Calculated properties

PBEsol run on MnFeRhGe (F-43m) (remark: without LO-TO splitting) finished: maximum zone-center phonon frequency (no LO-TO splitting) = 251 cm⁻¹
PET-OMat-S (machine-learned potential) run on trigonal Co2AuCuSn4 intermetallic (P-3m1) (remark: without LO-TO splitting) finished: maximum zone-center phonon frequency (no LO-TO splitting) = 228 cm⁻¹
PBEsol run on orthorhombic hafnium(IV) silicate (Cmmm) (remark: without LO-TO splitting) finished: maximum zone-center phonon frequency (no LO-TO splitting) = 853 cm⁻¹ [measured: HfSiO4 (I41/amd): highest zone-centre phonon 1022 cm⁻¹ (powder, Raman spectroscopy)]
SevenNet-0 (machine-learned potential) run on rhombohedral barium indium tin oxide BaIn2SnO6 (R-3) (remark: without LO-TO splitting) finished: maximum zone-center phonon frequency (no LO-TO splitting) = 529 cm⁻¹
PET-OMat-S (machine-learned potential) run on monoclinic S6Se2Sn3Ti (C2) (remark: without LO-TO splitting) finished: maximum zone-center phonon frequency (no LO-TO splitting) = 325 cm⁻¹
PET-OMat-S (machine-learned potential) run on tetragonal MoWIr4Cd2 intermetallic (P4/mmm) (remark: without LO-TO splitting) finished: maximum zone-center phonon frequency (no LO-TO splitting) = 217 cm⁻¹
GFN1-xTB (tight binding) run on tetragonal cadmium copper iodide CdCu2I4 (I-42m) (remark: without LO-TO splitting) finished: maximum zone-center phonon frequency (no LO-TO splitting) = 188 cm⁻¹
PET-OMat-S (machine-learned potential) run on CaPd2SiP (I4mm) (remark: without LO-TO splitting) finished: maximum zone-center phonon frequency (no LO-TO splitting) = 400 cm⁻¹
PBEsol run on cubic Cd3In intermetallic (Pm-3m), +1.6% biaxial strain parallel to (001) (remark: without LO-TO splitting) finished: maximum zone-center phonon frequency (no LO-TO splitting) = 119 cm⁻¹
PET-OMAD-S (machine-learned potential) run on rhombohedral Mg2STe3Zn2 (R3m) (remark: without LO-TO splitting) finished: maximum zone-center phonon frequency (no LO-TO splitting) = 361 cm⁻¹
PET-OMat-S (machine-learned potential) run on hexagonal Ni8AgIn3 intermetallic (P-6m2) (remark: without LO-TO splitting) finished: maximum zone-center phonon frequency (no LO-TO splitting) = 241 cm⁻¹
LDA run on trigonal Ca2Cl2Te (P-3m1) (remark: without LO-TO splitting) finished: maximum zone-center phonon frequency (no LO-TO splitting) = 230 cm⁻¹
PET-MAD-S 1.6 (machine-learned potential) run on trigonal CaYAg2Sn2 intermetallic (P-3m1) (remark: without LO-TO splitting) finished: maximum zone-center phonon frequency (no LO-TO splitting) = 203 cm⁻¹
PET-OMat-S (machine-learned potential) run on monoclinic indium scandium thallium selenide InScTl2Se4 (P2/m) (remark: without LO-TO splitting) finished: maximum zone-center phonon frequency (no LO-TO splitting) = 224 cm⁻¹
HSEsol run on hexagonal ZrCo5 intermetallic (P6/mmm) (remark: doubtful; without LO-TO splitting) finished: maximum zone-center phonon frequency (no LO-TO splitting) = 355 cm⁻¹
SG4 run on orthorhombic BeHg3Se2Te2 (Pmm2) (remark: without LO-TO splitting) finished: maximum zone-center phonon frequency (no LO-TO splitting) = 427 cm⁻¹
CHGNet 0.3.0 (machine-learned potential) run on monoclinic BaBiLaNiO6 (Cm) (remark: without LO-TO splitting) finished: maximum zone-center phonon frequency (no LO-TO splitting) = 527 cm⁻¹
HSE06 run on MgZrAu (P-62m) (remark: without LO-TO splitting) finished: maximum zone-center phonon frequency (no LO-TO splitting) = 314 cm⁻¹
PBEsol+D3 run on rhombohedral Br2ILi (R-3m) (remark: without LO-TO splitting) finished: maximum zone-center phonon frequency (no LO-TO splitting) = 281 cm⁻¹
EAM (force field) run on W2Co3Ag3 (Amm2) (remark: without LO-TO splitting) finished: maximum zone-center phonon frequency (no LO-TO splitting) = 233 cm⁻¹
PBEsol run on cubic Pt7Pd intermetallic (Fm-3m) (remark: without LO-TO splitting) finished: maximum zone-center phonon frequency (no LO-TO splitting) = 216 cm⁻¹
PET-MAD-S 1.6 (machine-learned potential) run on monoclinic strontium molybdenum sulfide Sr3MoS6 (C2/m) (remark: without LO-TO splitting) finished: maximum zone-center phonon frequency (no LO-TO splitting) = 412 cm⁻¹
MACE-MPA-0 (machine-learned potential) run on monoclinic lanthanum chromate(V) (C2/c) (remark: without LO-TO splitting) finished: maximum zone-center phonon frequency (no LO-TO splitting) = 736 cm⁻¹
PBEsol run on trigonal barium strontium aluminum oxide BaSrAl4O8 (P-31m) (remark: without LO-TO splitting) finished: maximum zone-center phonon frequency (no LO-TO splitting) = 931 cm⁻¹